DFT results

[PBEsol] CsGeCl3 (R3m) (remark: doubtful): static ε_r = 20.4
[PBEsol] Hg₂Zn₂SeSTe₂ (P3m1), -3% uniaxial strain along [0001]: V/N = 27.2 Å³/atom
[PBE] Y₃Sc₃InN₇ (R3m), +3% uniaxial strain along [0001]: a = 3.329 Å, unit-cell edge length c = 58.43 Å, density = 5.457 g/cm^3, mean nearest-neighbour (NN) spacing = 2.357 Å, shortest In–X distance (X in the first shell) = 2.381 Å, longest center-to-vertex distance in the In coordination polyhedron = 2.381 Å
[r2SCAN] GeSb₂S₂Te₂ (Cm), at 1 GPa: V/N = 29.3 Å³/atom
[MACE-MPA-0 (machine-learned potential)] TaCr3VN5 (Cm), +2.4% uniaxial strain along [010]: elastic strain energy = 5.114 meV per atom, σ_uniaxial (tensile > 0) = 7.523 GPa
[PBEsol] AuCu₅I₆ (P3m1), +1% biaxial strain in the (11-20) plane: V/N = 27.8 Å³/atom
[r2SCAN] In₅AlAs₆ (Cm), -1.5% uniaxial strain along [100]: elastic strain energy = 1.760 meV per atom, σ_uniaxial (tensile > 0) = -1.370 GPa
[PBE] ZrTi₂N₃ (P-3m1), -0.75% uniaxial strain along [0001]: a = 3.098 Å, unit-cell edge length c = 7.509 Å, density = 6.090 g/cm^3, mean nearest-neighbour (NN) spacing = 2.167 Å, shortest N–X distance (X in the first shell) = 2.148 Å, longest center-to-vertex distance in the N coordination polyhedron = 2.254 Å
[PBE] HfNbTi₂O₈ (Pmmm), +2% biaxial strain in the (100) plane, other dimensions held: net magnetic moment μ = 0.03 μB per atom
[PBE+D3(BJ)] AuInAsCl (Pmn2₁): N(E) within ~0.2 eV of E_F = 0.213 states/eV per atom
[HSE06@PBE] lead(II) oxide (PbO), 2D form, +2% biaxial strain in its plane: calculated band gap = 3.36 eV
[HSE06] WMoSe4, sheet, on the lattice of WMoS4: valence band maximum below the vacuum level = 5.48 eV
[PBE] Ba3Nb2SnO9 (Cmmm): V/N = 14.2 Å³/atom
[PBEsol] rutile niobium dioxide, at 2 GPa: N(E) within ~0.2 eV of E_F = 0.490 states/eV per atom
[rSCAN] MnFe₃ (P4/mmm): net magnetic moment μ = 2.71 μB per atom
[PBEsol] La2ScAlO6 (I4/m), +2% uniaxial strain along [100], other dimensions held: mean nearest-neighbour (NN) spacing = 2.038 Å, shortest Al–X distance (X in the first shell) = 1.882 Å, longest center-to-vertex distance in the Al coordination polyhedron = 1.942 Å
[r2SCAN] WMo₃O₁₂, 2D form, +1% uniaxial strain in its plane, at right angles to a shortest lattice vector: lateral strain ε_lat (in-plane) = -0.094 %
[PBE+SOC] Si5C3Ge2 (I-4m2), +0.8% biaxial strain in the (001) plane: N(E) within ~0.2 eV of E_F = 0.196 states/eV per atom
[PBE+SOC] GaAlP₂ (R3m) (remark: doubtful: it includes the strain energy of another functional's geometry): ΔH_f = -0.53 eV/atom
[PET-OMat-S (machine-learned potential)] Zr8C3N5 (C2/m), C2/m order with 54% unlike pairs: shear modulus (VRH average) = 149.3 GPa, VRH Young's modulus = 368.6 GPa, energy relative to the Cm ordering = -7.221 meV per atom
[MACE-MPA-0 (machine-learned potential)] PbZn₄S₄Se (R3m): V/N = 23.4 Å³/atom
[PBEsol] ZrTaTi2Si4 (Pmmm), -2.4% biaxial strain in the (100) plane: a = 3.741 Å, cell parameter along the b axis = 4.327 Å, unit-cell edge length c = 7.404 Å, density = 6.654 g/cm^3, mean nearest-neighbour (NN) spacing = 2.617 Å, shortest Zr–X distance (X in the first shell) = 2.660 Å
[PBE] Zr₂CN (P4/mmm): V/N = 12.6 Å³/atom
[rev-vdW-DF2] Sn₂S₃O₁₂ (R-3), -3% biaxial strain in the (0001) plane, other dimensions held: mean nearest-neighbour (NN) spacing = 1.571 Å, shortest S–X distance (X in the first shell) = 1.454 Å, longest center-to-vertex distance in the S coordination polyhedron = 1.528 Å
[HSEsol] K₂CdZnAs₂ (P-6m2): calculated lowest direct bandgap = 0.342 eV
[PBE+D3(BJ)] Al₃B₃N₄As₂ (P3m1) (remark: doubtful): ΔH_f = -0.07 eV/atom
[PBEsol] In₂AsP (P-4m2), -1.2% biaxial strain in the (001) plane: V/N = 26.4 Å³/atom
[TPSS] L10 PtFe: N(E) within ~0.2 eV of E_F = 0.615 states/eV per atom, mean Fermi velocity ⟨v_F⟩ = 5.430 10⁵ m/s, spin polarisation of the electronic states near the Fermi level = -37.94 %, largest atomic spin magnetic moment = 2.901 μB [measured: ordered moment 2.8 μB (for Fe, by neutron diffraction, on a bulk sample)]
[PBEsol] WVO₄ (P2₁/c): N(E) within ~0.4 eV of E_F = 0.577 states/eV per atom, spin polarisation of the electronic states near the Fermi level = 24.86 %, largest atomic spin magnetic moment = 1.636 μB
[PBEsol] WMoS₄, 2D form: a = 3.143 Å, cell parameter along the b axis = 5.654 Å, mean nearest-neighbour (NN) spacing = 2.402 Å, distance between the outermost atomic planes = 3.462 Å
[PBE] CuFeHf₂O₆ (R3): V/N = 12.0 Å³/atom
[PBEsol] ScYAl₂O₆ (I-42m): ΔH_f = -3.28 eV/atom